Simulation summary

We ran r2SCAN on B2 TiRh [No. 221] and found that its density is 8.484 g/cm³, its mean distance to the nearest neighbour is 2.676 Å, its lattice constant a is 3.090 Å and its mean distance from the Ti site to its 8 nearest neighbours is 2.676 Å. Experiment gives it a = 3.126 Å (CsCl type, 1273 K, X-ray diffraction). Experiment gives TiRh (phase not stated) a density of 8.31 g/cm³.

We ran revPBE0+SOC on In2Al5As4P3 [No. 160] and found that its calculated smallest direct gap is 2.348 eV.

We ran MN15 on Te2Se [R3m] (at 0.5 GPa) and found that its calculated smallest direct gap is 1.876 eV.

We ran r2SCAN on KNaSb2O4 [C2] and found that its hole mass (harmonic mean over directions) is 1.511 m_e and its highest zone-centre vibration of the computed cell is 616.0 cm⁻¹.

We ran PET-OMat-S (machine-learned potential) on intermetallic Ru5Ni [No. 187] (under 5 GPa) (remark: without LO-TO splitting) and found that its highest zone-center phonon frequency is 275 cm-1.

When MgCd4Te2S3 [No. 8] is calculated with PBEsol (remark: doubtful), the static dielectric constant is 10.

We ran PBEsol on NaBeAs [P-6m2] (remark: doubtful) and found that its mean electron effective mass is 0.38 m_e.

When intermetallic ScPt2Pb [No. 225] (fixed ScCo2Pb cell) is calculated with r2SCAN, the mean distance to the nearest neighbour is 2.727 Å and the mean distance from the Pt site to its 8 nearest neighbours is 2.727 Å.

We ran optB86b-vdW on wurtzite cadmium sulfide [No. 186] (-2.25% [1-100] uniaxial strain) and found that its lowest optical phonon at the zone centre (negative if imaginary) is 37.70 cm⁻¹.

When ZrPdZnIn [Imm2] is calculated with r2SCAN, the density of states within about 0.4 eV of the Fermi level is 0.349 states/eV per atom and the highest zone-centre vibration of the computed cell is 201.2 cm⁻¹.

We ran SOGGA on Cu2GeSe3 [P31m] and found that its volume is 21 Å³/atom. When Cu2GeSe3 (Cc) is measured, the volume is 21.48 Å³/atom (293 K, diffraction).

When 15R-zinc sulfide (+3.6% [11-20] uniaxial strain) is calculated with r2SCAN, the calculated smallest direct gap is 2.624 eV. In experiments on unstrained ZnS (cubic, F-43m), the band gap is 3.8 eV (single crystal).

When the sodium strontium gallium fluoride NaSrGaF6 [No. 149] is calculated with HSE06 (remark: without LO-TO splitting), the highest zone-center phonon frequency is 532 cm-1.

When I8BrCl3 [P1] is calculated with r²SCAN+D3(BJ), the mean distance from Cl to its nearest neighbour is 2.561 Å.

We ran PET-OMat-S (machine-learned potential) on C49 titanium disilicide (remark: without LO-TO splitting) and found that its highest zone-center phonon frequency is 448 cm-1.

When ordered Rb0.5K0.5Se3 [No. 12] is calculated with LDA, the formation energy is -0.3 eV/atom.

When BaB2HfO6 [R-3] is calculated with HSE06, the volume is 13 Å³/atom. Measurements on BaB2HfO6 (R3c) find a volume of 13.00 Å³/atom (295 K, diffraction).

When the rubidium copper hafnium sulfide Rb2Cu2HfS4 [No. 21] is calculated with HISS+SOC, the calculated smallest direct gap is 4.058 eV.

We ran SG4 on BaAsF [No. 63] (biaxially strained by +2% in the (001) plane) and found that its energy relative to the unstrained cell is 5.008 meV/atom and its mean in-plane stress, positive in tension is 1.883 GPa.

When the tantalum niobium cobalt silicide TaNbCo2Si2 [No. 115] is calculated with WC, the calculated band gap is 1.0 eV.

When the silver cadmium gallium selenide AgCdGaSe3 [No. 8] is calculated with r2SCAN, the density is 5.556 g/cm³, the mean distance to the nearest neighbour is 2.481 Å, the lattice constant a is 13.92 Å, the lattice constant b is 4.112 Å, the lattice constant c is 6.118 Å and the β of the conventional cell is 115.9 °.

When MgCdSn2P2As2 [No. 1] (+1.5% [100] uniaxial strain) is calculated with HSEsol, the calculated smallest direct gap is 1.211 eV, the energy relative to the unstrained cell is 0.952 meV/atom and the uniaxial stress, positive in tension is 0.800 GPa.

When BaPt2Cd [R-3m] is calculated with HSE06, the elastic Debye temperature is 176.9 K.

We ran rev-vdW-DF2 on BeBr2 [Ibam] and found that its lowest optical phonon at the zone centre (negative if imaginary) is 55.10 cm⁻¹, its mean lattice thermal conductivity at 300 K is 2.721 W/(m K) and its mean lattice thermal conductivity at 300 K with a single isotope of each element is 2.751 W/(m K).

We ran MACE-MPA-0 (machine-learned potential) on the gold tin antimonide Au4SnSb [No. 99] (remark: without LO-TO splitting) and found that its highest zone-center phonon frequency is 112 cm-1.

We ran r2SCAN on CdMg3S3Se [No. 25] (remark: without LO-TO splitting) and found that its highest zone-center phonon frequency is 383 cm-1.

We ran PET-MAD-S 1.6 (machine-learned potential) on the rubidium aluminum sulfide RbAlS2 [No. 15] and found that its formation energy is -1.5 eV/atom.

We ran r²SCAN+rVV10 on Co4S3OCl4 [P3m1] and found that its bulk modulus is 44 GPa.

When the rubidium bromide RbBr2 [No. 12] is calculated with r2SCAN, the calculated band gap is 2.2 eV.

We ran N12 on the cadmium scandium indium nitride CdSc2InN [No. 123] and found that its density of states within about 0.2 eV of the Fermi level is 0.432 states/eV per atom.

We ran r2SCAN on Li2InGaTe4 [I-4] and found that its mean electron effective mass is 0.27 m_e.

We ran rev-vdW-DF2 on HfZr2S2Se4 [No. 156] (biaxially strained by -0.75% in the (0001) plane) and found that its volume is 24 Å³/atom.